formula; space group; case; theory; remark; result; experiment
copper cyanide (CuCN); No. 183; constrained to the AuCN lattice; r²SCAN; -; electron effective mass 0.49 m_e; -
MgLa2TaO6; R-3; -; LAK; doubtful: it includes the strain energy of another functional's geometry; E_form -3.40 eV/atom; -
rubidium indium titanium chloride (RbIn2TiCl6); No. 146; under biaxial strain of +1.5% in the (0001) plane; MS-B86bl; -; magnetization M 0.10 Bohr magnetons per atom; -
intermetallic TaNbCo3Cu; No. 160; -; r²SCAN; doubtful: a missing or small moment may come from starting with too little spin, or none; E_form 0.03 eV/atom; -
calcium bismuth iodide (Ca2BiI); No. 166; P2/m atomic arrangement with 50% mixed pairs; r²SCAN; -; "unit-cell edge length a 4.671 Å; c lattice constant 22.94 Å; crystallographic density D_x 4.793 g/cm3; average nearest-neighbour interatomic distance 3.225 Å"; -
cesium sodium manganese hydride (Cs2NaMnH6); No. 164; -; MACE-MPA-0 (machine-learned potential); without LO-TO splitting; ω_max(Γ) 1438 cm^-1; -
scandium chromium aluminum oxide (ScCr2AlO6); No. 146; -; WC; -; magnetization M 0.60 Bohr magnetons per atom; -
copper zinc tin sulphide (Cu2ZnSnS4); No. 40; -; r²SCAN; -; "density of states N(E) averaged over approximately E_F ± 0.4 eV 0.275 states/eV per atom; energy per atom referenced to the I-4 atomic arrangement 92.08 meV per atom"; -
ordered ZnSe0.5Te0.5; No. 160; R3m atomic arrangement with 38% mixed pairs; HSE06; -; calculated energy gap 1.47 eV; ZnSe0.5Te0.5 (alloy, F-43m): band gap = 2.3 eV
Hf3Nb4N7; R-3m; at 6 GPa; r²SCAN; -; average volume per atom 10.9 A^3/atom; -
Al4B3Sb7; No. 44; -; r²SCAN; -; E_form 0.14 eV/atom; -
manganese monoselenide (MnSe); No. 164; under biaxial strain of +2% in the (0001) plane; TPSSh; -; magnetization M 0.00 Bohr magnetons per atom; -
GaAl5P5As; No. 25; shear strain of +6.75% between the [001] and [010] directions; SCAN+rVV10; -; directionally averaged hole effective mass (harmonic mean) 0.334 m_e; -
CI3F; No. 62; under 3 GPa pressure; r2SCAN+rVV10; doubtful; electron effective mass 1.33 m_e; -
Si2H2Cl4; P21/c; -; r2SCAN+D3(BJ); -; average volume per atom 23.0 A^3/atom; -
potassium magnesium iridium chloride (KMgIrCl6); No. 149; constrained to the RbMgIrCl6 lattice; r²SCAN; -; "absorption edge at α = 10 μm⁻¹ 4.325 eV; reflectance R at λ = 589 nm 9.484 %; refractive index at 589 nm 1.890; extinction coefficient at 589 nm 0.000; refractive index at 193 nm 1.628; extinction coefficient at 193 nm 1.204"; -
intermetallic Ta2Mo5; No. 139; -; SevenNet-l3i5 (machine-learned potential); -; E_form -0.16 eV/atom; -
C4Br4S3; No. 2; under 1 GPa pressure; GLLB-SC; doubtful; directionally averaged hole effective mass (harmonic mean) 3.057 m_e; -
yttrium titanium tantalum oxide (YTiTa2O8); No. 3; -; HSE06; -; calculated energy gap 2.40 eV; -
C6H22N2O6P2; No. 14; -; r2SCAN+D3(BJ); -; calculated energy gap 7.08 eV; -
Sc3GaAl4N8; Cm; -; r2SCAN+rVV10; doubtful: it includes the strain energy of another functional's geometry; E_form -1.61 eV/atom; -
InVSbF6; No. 143; ↑↑↓ spin order; HSE06; -; "highest spin magnetic moment among all atomic sites 2.692 μ_B; ΔE vs. the state converged from a ferromagnetic initial guess -0.220 meV per V atom"; -
wurtzite-derived beryllium silicon nitride; -; under biaxial strain of +0.75% in the (001) plane; PBEsol; -; average volume per atom 8.5 A^3/atom; unstrained BeSiN2 (Pna21): volume = 8.36 Å³/atom (diffraction)
lithium chromium bromide (Li2CrBr4); No. 12; -; PBEsol+DMFT; -; "largest long-lived d-shell local moment in the paramagnetic state 3.990 μ_B; max. instantaneous d moment 4.046 μ_B"; -